DFT results

strontium scandium aluminum oxide (SrScAlO4) [Pnma, No. 62] was studied in hybrid DFT (HSE06), where its theoretical smallest valence-to-conduction band separation at the same k-point equals 5.08 eV, its ρ equals 4.71 g cm⁻³ and its energy above the lowest-energy combination of other phases equals 131 meV/atom.
calcium aluminum arsenide (Ca3AlAs3) [Pnma, No. 62] was studied in hybrid DFT (HSE06), where its theoretical smallest valence-to-conduction band separation at the same k-point equals 1.32 eV.
Within HSE06+D3, SiC [R3m] is found to have a theoretical smallest valence-to-conduction band separation at the same k-point of 4.20 eV, a ρ of 3.31 g cm⁻³ and an energy above the lowest-energy combination of other phases of -351 meV/atom. Experimentally, SiC (3C, F-43m) has a smallest direct gap of 5.8 eV (X5v-X1c critical point transition, assigned with band calculation, reflectivity). Experimentally, SiC (moissanite (hexagonal), P63mc) has a density of 3.2 g/cm³.
Within hybrid DFT (HSE06), α-Li2IrO3 is found to have a theoretical smallest valence-to-conduction band separation at the same k-point of 1.55 eV and a theoretical electronic band gap Eg with SOC included of 1.44 eV. Experiment gives Li2IrO3 (C2/m) a band gap of 0.34 eV (optical conductivity onset).
Within hybrid DFT (HSE06), scandium indium iodide (ScInI6) [Pnnm, No. 58] is found to have a theoretical smallest valence-to-conduction band separation at the same k-point of 2.40 eV and a theoretical electronic band gap Eg with SOC included of 2.17 eV.
Within hybrid DFT (HSE06), sodium gallium sulfide (NaGa5S8) [Cmc2_1, No. 36] is found to have a theoretical smallest valence-to-conduction band separation at the same k-point of 2.91 eV and a theoretical electronic band gap Eg with SOC included of 2.56 eV.
Ca2SiO4 [Pna2_1, No. 33] was studied in hybrid DFT (HSE06), where its theoretical smallest valence-to-conduction band separation at the same k-point equals 6.09 eV.
Within hybrid DFT (HSE06), indium aluminum phosphide (InAl3P4) [P-43m, No. 215] is found to have a theoretical smallest valence-to-conduction band separation at the same k-point of 2.40 eV, a ρ of 3.06 g cm⁻³ and an energy above the lowest-energy combination of other phases of 13 meV/atom.
Within hybrid DFT (HSE06), Ge7As5 [C2/m] is found to have a theoretical smallest valence-to-conduction band separation at the same k-point of 1.90 eV and a theoretical electronic band gap Eg with SOC included of 1.70 eV.
Within hybrid DFT (HSE06), Rb3Zr2I7 [Pmma] is found to have a theoretical smallest valence-to-conduction band separation at the same k-point of 1.22 eV.
Within hybrid DFT (HSE06), CsNbO3 [P4mm] is found to have a theoretical smallest valence-to-conduction band separation at the same k-point of 4.06 eV.
Within hybrid DFT (HSE06), Cu2ZnSiSeS3 [Cm, No. 8] is found to have a theoretical smallest valence-to-conduction band separation at the same k-point of 2.28 eV and a theoretical electronic band gap Eg with SOC included of 2.27 eV.
Within hybrid DFT (HSE06), TlRhGeS4 [R-3, No. 148] is found to have a theoretical smallest valence-to-conduction band separation at the same k-point of 2.02 eV and a theoretical electronic band gap Eg with SOC included of 1.91 eV.
silver tantalum oxide (AgTaO3) [C2/m, No. 12] was studied in DFT (r2SCAN), where its theoretical smallest valence-to-conduction band separation at the same k-point equals 2.23 eV and its theoretical electronic band gap Eg with SOC included equals 2.19 eV.
Within hybrid DFT (HSE06), cadmium tin sulfide (CdSnS2) [R-3m, No. 166] is found to have a theoretical smallest valence-to-conduction band separation at the same k-point of 1.20 eV and a theoretical electronic band gap Eg with SOC included of 0.78 eV.
Within hybrid DFT (HSE06), Mg3Cd(O2)F6 [R-3, No. 148] is found to have a theoretical smallest valence-to-conduction band separation at the same k-point of 5.02 eV and a theoretical electronic band gap Eg with SOC included of 4.97 eV.
Within hybrid DFT (HSE06), GaAlO3 [R3c] is found to have a theoretical smallest valence-to-conduction band separation at the same k-point of 6.01 eV, a ρ of 5.33 g cm⁻³ and an energy above the lowest-energy combination of other phases of 20 meV/atom. In experiments on GaAlO3 (alloy, R-3c), the band gap is 6.45 eV (film, XPS energy-loss onset).
Within PBE0, Li4Sr3Si2N6 [C2/m, No. 12] is found to have a theoretical smallest valence-to-conduction band separation at the same k-point of 3.95 eV, a theoretical electronic band gap Eg with SOC included of 3.93 eV, a ρ of 3.94 g cm⁻³ and an energy above the lowest-energy combination of other phases of -15 meV/atom.
Within hybrid DFT (HSE06), GdBiO3 [P42/m] is found to have a theoretical smallest valence-to-conduction band separation at the same k-point of 3.09 eV. Experiment gives GdBiO3 (fluorite-type cubic, Fm-3m) a band gap of 2.25 eV (powder, UV-Vis diffuse reflectance).
Within hybrid DFT (HSE06), lead sulfide (PbS2) [I4/mcm, No. 140] is found to have a theoretical smallest valence-to-conduction band separation at the same k-point of 1.36 eV.
Within hybrid DFT (HSE06), barium magnesium molybdenum oxide (Ba2MgMoO6) [Fm-3m, No. 225] is found to have a theoretical smallest valence-to-conduction band separation at the same k-point of 3.50 eV. Experiment gives it a band gap of 2.7 eV (powder, diffuse reflectance).
chalcopyrite AgAlSe2 [I-42d, No. 122] was studied in hybrid DFT (HSE06), where its theoretical smallest valence-to-conduction band separation at the same k-point equals 2.31 eV and its theoretical electronic band gap Eg with SOC included equals 2.26 eV. As measured, it has a band gap of 2.7 eV (powder, diffuse reflectance) and a band gap of 2.55 eV (chalcopyrite).
Within hybrid DFT (HSE06), sodium gallium aluminum sulfide (Na2GaAlS4) [I-42m, No. 121] is found to have a theoretical smallest valence-to-conduction band separation at the same k-point of 4.24 eV and a theoretical electronic band gap Eg with SOC included of 4.05 eV.
Within hybrid DFT (HSE06), calcium tin oxide (Ca3Sn2O7) [Cmc2_1, No. 36] is found to have a theoretical smallest valence-to-conduction band separation at the same k-point of 4.48 eV and a theoretical electronic band gap Eg with SOC included of 4.45 eV.